Calculations on NaAg3Li2Sb2 in P3m1 with PET-OMat-S (machine-learned potential) (remark: doubtful: the cell and its end members may not have kept one structure) yield an alloy formation enthalpy from the P63/mmc parent compounds Na₂LiSb and Ag₂LiSb of -1.106 meV atom⁻¹. Calculations on Pt2CuZn in Fm-3m with r2SCAN+D3(BJ)-ATM yield a ΔE_f of -0.41 eV atom⁻¹. With PBEsol+U, we obtain for BaMnWO₆ in P312, no. 149 (-1% uniaxial strain along [11-20]) a highest spin moment of any atom of 3.096 Bohr magnetons. Calculations on WV₂S₂Se₄ in Cm, no. 8 (on the lattice of WMo2S2Se4) with rVV10 (remark: without LO-TO splitting) yield an ω_max(Γ) of 371 cm-1. Calculations on K₃AuS₂ in R3̄c, no. 167 with PBEsol (remark: doubtful) yield a harmonic average of the effective mass of holes over crystal directions of 3.072 m0. In the lab, CuSeO3 (Pnma) at ambient pressure shows a saturation moment per atom of 0.14 μB (powder, magnetometry). Calculations on CuSeO3 in P-1 (at 8 GPa) with HSE03 (remark: not the ground state) yield a net magnetic moment μ of 0.20 Bohr magnetons per atom. Calculations on Zr₂Cu₂Ag₂InAl in P4̄m2, no. 115 (on the lattice of Zr2Pd2Ag2InAl) with PBEsol yield a theoretical E_g of 0.00 eV. With PBEsol, we obtain for TiNiSi₄ in P4/mmm, no. 123 a bulk modulus K of 149 GPa. With PBEsol, we obtain for Mg2Cd4SeSTe4 in C2 a crystal density of 5.615 g/cm^3, an average nearest-neighbor distance ⟨d_NN⟩ of 2.695 Å, a cell parameter a of 21.41 Å, a unit-cell parameter b of 4.445 Å, a cell parameter along the c axis of 7.416 Å and a conventional-cell β of 110.2 deg. With PET-OMat-S (machine-learned potential), we obtain for Na2AgInSe2 in P-6m2 a minimum optical phonon frequency ω_min at the Γ point (imaginary modes negative) of -41.24 cm-1. With PBEsol+D3(BJ), we obtain for AcScTeO₆ in P312, no. 149 (+2% uniaxial strain along [0001], other dimensions held) a minimum optical phonon frequency ω_min at the Γ point (imaginary modes negative) of 93.89 cm-1. Calculations on ZrHfZn in I4mm, no. 107 (on the lattice of ZrTiZn) with PET-MAD-S 1.6 (machine-learned potential) yield a minimum optical phonon frequency ω_min at the Γ point (imaginary modes negative) of 145.2 cm-1. Calculations on Ag2SbOF5 in Imm2 with SG4 yield an electron effective mass m* of 0.54 m0. Calculations on HfSi₂ (hafnium disilicide) in Cmcm, no. 63 (on the lattice of NbSi2) with PET-OMat-S (machine-learned potential) (remark: without LO-TO splitting) yield an ω_max(Γ) of 471 cm-1. Calculations on SnSi₂Ge₃ in Imm2, no. 44 with PET-OMAD-S (machine-learned potential) yield an arithmetic mean of the Voigt and Reuss shear moduli of 34.10 GPa, a VRH-averaged elastic modulus E of 87.36 GPa, a Poisson's ratio (Hill) of 0.281, a Vickers hardness H_V from an empirical formula of 5.149 GPa, a longitudinal wave speed c_L in a polycrystal of 4.904 km s⁻¹ and a transverse sound velocity v_t of the polycrystalline aggregate of 2.707 km s⁻¹. With Stillinger-Weber (force field), we obtain for Cd3HgSTe3 in R3m an elastic stiffness c44 of 19.20 GPa, a Poisson's ratio (Hill) of 0.302, a longitudinal wave speed c_L in a polycrystal of 3.450 km s⁻¹, a transverse sound velocity v_t of the polycrystalline aggregate of 1.839 km s⁻¹ and a Debye characteristic temperature from elastic data of 193.8 K. Calculations on Fe₆InPb₅ in Imm2, no. 44 with PBEsol yield a net magnetic moment μ of 1.05 Bohr magnetons per atom. Calculations on Mg₂SSe in R3̄m, no. 166 (-2% biaxial strain in the (0001) plane) with HSE06 yield a theoretical E_g of 2.78 eV. Calculations on ScRhPd₂ in P4/mmm, no. 123 with r2SCAN (remark: without LO-TO splitting) yield an ω_max(Γ) of 225 cm-1. Experiment gives unstrained Cu2ZnSnSe4 (kesterite, I-4) a band gap of 1.0 eV (approximate value). With PBEsol+D3(BJ), we obtain for kesterite CZTSe in I4̄, no. 82 (+1% biaxial strain in the (100) plane) a theoretical E_g of 0.00 eV. In experiments on unstrained AlN (P63mc), the refractive index is 2.15 (infrared). With HSE06+BSE, we obtain for wurtzite aluminum nitride in P6₃mc, no. 186 (-1.5% biaxial strain in the (11-20) plane) an index of refraction at 589 nm (excitons included) of 2.199. When unstrained CdO (Fm-3m) is measured, the volume is 12.94 Å³/atom (diffraction). With r2SCAN, we obtain for rock-salt cadmium oxide (-0.75% biaxial strain in the (110) plane) a volume per atom of 12.9 Å^3/atom. When Ba2IrO4 (I4/mmm) is measured, the band gap is 0.11 eV (film, 295 K, optical absorption edge). Calculations on Ba₂IrO₄ in I4/mmm, no. 139 (+1.2% shear strain between [100] and [001]) with PBEsol yield a theoretical E_g of 0.00 eV. With LDA, we obtain for SbScSe₂Te in Cm, no. 8 a theoretical minimum direct band gap of 0.746 eV.